BiTa7O19 (P-6c2): theory against experiment

Volume. Calculations give 12.47 Å³/atom with r²SCAN, 12.38 Å³/atom with r2SCANh, 12.38 Å³/atom with r2SCAN+rVV10 and 12.41 Å³/atom with HSE. In the lab it is 12.43 Å³/atom (diffraction).